Crystal; Symmetry; System; Method; Remark; Result; observed
ordered HgTe0.5S0.5; R-3m, No. 166; at the lattice parameters of Pb2TeS; revPBE; -; total density of states (TDOS) at E_F 0.760 states/eV per atom; -
SnGe7; P3m1; -1.5% biaxial strain in the (0001) plane; DFT (PBEsol); -; mean in-plane stress (negative in compression) -2.317 GPa; -
Ge6SSe2Te3; C2, No. 5; +1% (001) biaxial strain, out-of-plane dimension fixed; DFT (PBE); -; "energy difference ΔE with respect to the unstrained lattice 0.896 meV atom⁻¹; mean in-plane stress (negative in compression) 0.732 GPa"; -
L12 AuPd3; -; biaxially strained by -1% in the (110) plane; EAM (force field); -; volume 15.2 Å^3/atom; -
ordered W0.5Mo0.5Te2; P-6m2, No. 187; -2.4% (0001) biaxial strain, out-of-plane dimension fixed; rev-vdW-DF2; -; mean in-plane stress (negative in compression) -4.224 GPa; -
Zn2Cr3SbO8; C2/m; -; r2SCAN meta-GGA; -; maximum spin magnetic moment on a single atom 2.860 μ_B; -
bismuth iron oxide (BiFeO3); R3m, No. 160; -; PET-OMat-S (machine-learned potential); -; volume 13.5 Å^3/atom; BiFeO3 (R3c): volume = 12.48 Å³/atom (diffraction)
SSe3Sn7Te3; Cm, No. 8; -; vdW-DF-cx; doubtful: it includes the strain energy of another functional's geometry; formation energy -0.43 eV per atom; -
lead indium tantalate (Pb2InTaO6); I4/m, No. 87; -; DFT (PBEsol); -; formation energy -1.93 eV per atom; -
disilver sulfide (Ag2S); Pn-3m, No. 224; -; r2SCAN meta-GGA; -; volume 26.0 Å^3/atom; Ag2S (P21/c): volume = 17.97 Å³/atom (diffraction)
Cu3Au-type Cu3Pd; -; biaxially strained by -1.5% in the (001) plane; PET-MAD-S 1.6 (machine-learned potential); -; volume 12.2 Å^3/atom; unstrained Cu3Pd (Pm-3m): volume = 12.56 Å³/atom (diffraction)
Al2Cu3O6Y; C2/m, No. 12; -; MACE-MPA-0+D3(BJ) (machine-learned potential); -; lowest zone-centre optic mode frequency (negative when imaginary) 44.87 cm⁻¹; -
S4SnTi; -; ultrathin sheet, at the lattice parameters of HfSnS4; DFT (PBEsol); -; "⟨d_NN⟩ 2.478 Å; thickness between the outermost atoms 2.816 Å; ⟨d⟩ from the Ti site to its 6 NNs 2.461 Å"; -
ordered W0.5Mo0.5; R3, No. 146; biaxially strained by -1.2% in the (10-10) plane; r2SCAN meta-GGA; -; "c-axis length 8.634 Å; volumetric mass density 14.62 g/cm^3; ⟨d_NN⟩ 2.581 Å; shortest W nearest-neighbour distance 2.508 Å; longest W bond length in the first coordination shell 3.122 Å; (10-10) out-of-plane strain 1.254 %"; -
caesium lead triiodide (CsPbI3); Pm-3m, No. 221; -; DFT-LDA; -; volume 46.1 Å^3/atom; CsPbI3 (Pnma): volume = 47.46 Å³/atom (295 K, diffraction)
wurtzite gallium monoarsenide; P63mc, No. 186; -; WC; -; calculated direct gap E_g,dir 0.353 eV; GaAs (cubic, F-43m): band gap = 1.4 eV (298 K)
Au2Bi2PNCl2; R3m; at 4.5 GPa; rVV10; -; volume 22.8 Å^3/atom; -
Ga3In2Sc3; P-6m2, No. 187; uniaxial [0001] strain of +1%; DFT-LDA; -; "length of lattice vector a 6.289 Å; c-axis length 4.626 Å; volumetric mass density 6.012 g/cm^3; ⟨d_NN⟩ 2.873 Å; shortest In nearest-neighbour distance 2.958 Å; longest In bond length in the first coordination shell 3.152 Å"; -
AgCoCu2; Pmm2, No. 25; uniaxial [001] strain of -0.8%; PET-OMat-S (machine-learned potential); -; "energy difference ΔE with respect to the unstrained lattice 0.299 meV atom⁻¹; uniaxial stress σ (positive in tension) -0.882 GPa"; -
Al2SbP; R-3m; -; DFT (PBE); -; "ρλ perpendicular to the c-axis 10.05 10⁻¹⁶ Ω m²; out-of-plane (c-axis) ρλ product 14.56 10⁻¹⁶ Ω m²"; -
rock-salt CaO; Fm-3m; -; r2SCAN meta-GGA; without LO-TO splitting; maximum zone-center phonon frequency (no LO-TO splitting) 289 cm⁻¹; highest zone-centre phonon = 311 cm⁻¹
ZrTiS4; Pmmn; -; DFT (PBE); -; volume 25.3 Å^3/atom; -
Cd2S3Zn; I-4m2, No. 119; uniaxial [100] strain of +3%; r2SCAN meta-GGA; -; "c-axis length 16.97 Å; volumetric mass density 4.540 g/cm^3; ⟨d_NN⟩ 2.455 Å; shortest Cd nearest-neighbour distance 2.537 Å; longest Cd bond length in the first coordination shell 2.544 Å; avg. transverse strain ε_T -1.019 %"; -
Co7Fe; Cmm2, No. 35; -; DFT (PBE); -; volume 10.9 Å^3/atom; -
magnesium metagermanate ilmenite; -; -; DFT (PBE); -; lowest zone-centre optic mode frequency (negative when imaginary) 188.0 cm⁻¹; -
monoclinic hafnium(IV) oxide; P21/c, No. 14; biaxially strained by -2% in the (001) plane; DFT (PBE); doubtful; hole effective mass (harmonic mean over directions) 2.936 m₀; -
Be3ZnSe4; R3m; -; PBEsol0; -; calculated band gap 3.66 eV; -
SnSiC2; P63mc; -; r2SCAN meta-GGA; -; calculated direct gap E_g,dir 2.703 eV; -
Al3Ga3In2N8; Pm, No. 6; Pm configuration, 43% heteroatomic pairs; PET-OMat-S (machine-learned potential); -; formation energy -0.66 eV per atom; -
Al2CuNi; P4/mmm, No. 123; biaxially strained by +4.5% in the (001) plane; PET-OMAD-S (machine-learned potential); -; "energy difference ΔE with respect to the unstrained lattice 16.33 meV atom⁻¹; mean in-plane stress (negative in compression) 5.195 GPa"; -
ordered Mg0.75Zn0.25S; C2/m, No. 12; biaxially strained by -2.4% in the (010) plane; WC; -; calculated direct gap E_g,dir 1.807 eV; -
Li2O6TaV; R3, No. 146; at the lattice parameters of Li2NbTaO6; DFT (PBEsol); -; calculated direct gap E_g,dir 2.810 eV; -